{"formula": "rocksalt YBi", "xc": "PBEsol", "theoretical Eg [eV]": 0.00, "experiment": "band gap = 0 eV (metallic, no gap)"}
{"formula": "zinc-blende CdSe", "sg": "F-43m", "case": "+1.6% biaxial strain in the (111) plane", "xc": "PBE0@PBE", "theoretical direct gap Eg,dir [eV]": 1.931, "experiment": "unstrained CdSe (zincblende, F-43m): band gap = 1.7 eV (300 K)"}
{"formula": "wurtzite ZnS", "sg": "#186", "case": "-0.5% uniaxial strain along [0001]", "xc": "PBEsol", "remark": "without LO-TO splitting", "highest optical phonon frequency at Γ [cm^-1]": 342, "experiment": "unstrained ZnS (F-43m): highest zone-centre phonon = 277.5 cm⁻¹ (16 K, Raman scattering)"}
{"formula": "YSi2", "sg": "P6/mmm", "xc": "PBE", "electronic density of states near the Fermi level (within about 0.2 eV) [states/eV per atom]": 0.614, "average electron speed at the Fermi level [10⁵ m/s]": 6.670}
{"formula": "cubic SrF2", "xc": "GW (G0W0 from PBEsol)", "theoretical direct gap Eg,dir [eV]": 10.36}
{"formula": "Ta2ZrC3", "sg": "I4/mmm", "case": "on the lattice of Hf2ZrC3", "xc": "optB88-vdW", "theoretical Eg [eV]": 0.00}
{"formula": "2H-CuGaO2", "sg": "#194", "xc": "PBEsol", "remark": "without LO-TO splitting", "highest optical phonon frequency at Γ [cm^-1]": 750, "experiment": "CuGaO2 (rhombohedral delafossite, R-3m): highest zone-centre phonon = 729 cm⁻¹ (Raman spectroscopy)"}
{"formula": "cubic Ba3MgS4", "sg": "#221", "xc": "r²SCAN", "remark": "doubtful: it includes the strain energy of another functional's geometry", "ΔHf [eV atom⁻¹]": -2.00}
{"formula": "tetragonal ordered Cd0.5Zn0.5Se", "sg": "#115", "xc": "PBEsol", "ΔHf [eV atom⁻¹]": -0.60}
{"formula": "gray tin (Sn)", "case": "+1.6% biaxial strain in the (110) plane", "xc": "r²SCAN", "mass density [g/cm³]": 5.445, "mean nearest-neighbor separation [Å]": 2.857, "shortest Sn nearest-neighbour distance [Å]": 2.857, "maximum distance from Sn to its first-shell neighbors [Å]": 2.874, "(110) out-of-plane strain [%]": -0.981, "experiment": "unstrained Sn (grey, diamond, Fd-3m): density = 5.75 g/cm³ (298 K)"}
{"formula": "tetragonal Ca2ZnN2", "sg": "#139", "case": "-0.8% biaxial strain in the (001) plane", "xc": "PBEsol", "lowest optical phonon frequency at Γ (imaginary shown as negative) [cm^-1]": 165.2, "orientation-averaged phonon thermal conductivity at 300 K [W/m·K]": 12.58, "300 K lattice thermal conductivity (LTC) transverse to the c axis [W/m·K]": 11.48, "c-axis κ_lat at 300 K [W/m·K]": 14.78, "mean κ_lat of the monoisotopic crystal at T = 300 K [W/m·K]": 13.43}
{"formula": "rhombohedral ordered Cd0.5Zn0.5S", "sg": "#160", "xc": "PBEsol", "modulus of rigidity (Hill average) [GPa]": 23.74, "aggregate Young's modulus Y (VRH) [GPa]": 63.74, "elastic constant C11 [GPa]": 102.0, "elastic constant C12 [GPa]": 48.47, "elastic constant C13 [GPa]": 46.52}